Computed values

compound, symmetry, case, theory, remark, result, expt.
Pt3Pd2Ni3Si4, Pm, "As_Si (next to 2 Ni, 1 Pd and 4 Pt), sublattice concentration 1/8", PBE, -, substitution energy 1.30 eV, -
MoReS4, Pm, "atomically thin sheet, 1 layer thick", vdW-DF-cx, -, density of states within about 0.2 eV of the Fermi level 0.515 states/eV per atom, -
GaAl2PAs2, P3m1, "(11-20) facet, t_film = 5.9 Å", PET-MAD-S 1.6 (machine-learned potential), -, surface energy 0.89 J/m2, -
TiC, P6_3/mmc, "N_C, sublattice concentration 1/16", optB88-vdW, -, density of states within about 0.4 eV of the Fermi level 0.178 states/eV per atom, -
AlBN2, P3m1, "(11-20) facet, t_film = 10.0 Å", r2SCAN, -, calculated band gap 2.95 eV, -
VS2, P-3m1, "atomically thin sheet, 2-layer-thick film", LDA, -, work function 5.78 eV, -
PbSnO2, Pmma, -, vdW-DF-cx, doubtful: it includes the strain energy of another functional's geometry, formation energy -1.28 eV/atom, -
ZrNbO4, P-4m2, -, rSCAN, doubtful, density of states within about 0.4 eV of the Fermi level 0.503 states/eV per atom, -
GeSi2, P3m1, "(11-20) surface, 7.9 Å film, hydrogen-capped", HSEsol, -, electron affinity 3.29 eV, -
CoNiSi2, Pmc2_1, -, SevenNet-l3i5 (machine-learned potential), -, volume 12.0 Å³/atom, -
AlB2-type NbB2, P6/mmm, "(11-20) surface, 9.3 Å film", LDA, doubtful: it includes the strain energy of another functional's geometry, surface energy 3.19 J/m2, -
AgGaSeTe, P3m1, "(11-20) facet, t_film = 5.8 Å", PBEsol, -, electron affinity 4.37 eV, -
Mg5ZnO6, Cmmm, "(010) facet, t_film = 12.7 Å", rigid-ion Morse (force field), -, surface energy 1.10 J/m2, -
ordered Ga0.5Al0.5N, Cm, "B_Ga (site 1 of 2), sublattice concentration 1/8", PBE, -, lattice constant a 11.52 Å; lattice constant b 3.138 Å; lattice constant c 5.425 Å; mean distance from the doped site to its 4 nearest neighbours 1.693 Å; change in volume per atom -3.552 %, -
TaSiC2, P3m1, "Nb_Ta, sublattice concentration 1/9", PET-OMat-S (machine-learned potential), -, substitution energy 0.25 eV, -
WZ InP, -, "(10-10) facet, t_film = 3.6 Å", HSE03, -, calculated band gap 2.26 eV, "InP (P63mc): band gap 1.42 eV (nanostructure, 300 K, photoluminescence)"
CoPt2NiAl4, Amm2, "Rh_Ni, (001) biaxial strain ε∥ = +1.5% (ordered-cell indexing), 1 of 4 sublattice sites", r2SCAN, -, density of states within about 0.4 eV of the Fermi level 0.445 states/eV per atom, -
WGeSi, Cm, -, PBEsol, -, density of states within about 0.4 eV of the Fermi level 0.194 states/eV per atom, -
ordered Al0.75Ga0.25N, Pm-3m, "S_N (next to 6 Al), sublattice concentration 1/16", HSE06, doubtful, net spin moment of the cell 0.250 μB; largest spin moment on one atom 0.014 μB, -
ordered Cs0.5Li0.5Br, P4/nmm, "(100) facet, t_film = 15.7 Å", PBE, -, surface energy 0.14 J/m2, -
CoPtGeSi, P21, "(100) surface, 4.8 Å film", PBEsol, -, work function 4.86 eV, -
Co3Ni2Si10, C2/m, "(001) facet, t_film = 8.1 Å", r2SCAN, -, density of states within about 0.2 eV of the Fermi level 0.525 states/eV per atom, -
HfZr2N3, C2/m, -, MACE-MPA-0 (machine-learned potential), -, formation energy -1.78 eV/atom, -
Ta2NbN3, Pmm2, "V_N (q = 0) (site 2 of 4), simulation box of 24 atoms", PBEsol, -, mean outward shift of the defect site's first shell of neighbours -0.024 Å; largest shift of a host atom 0.095 Å, -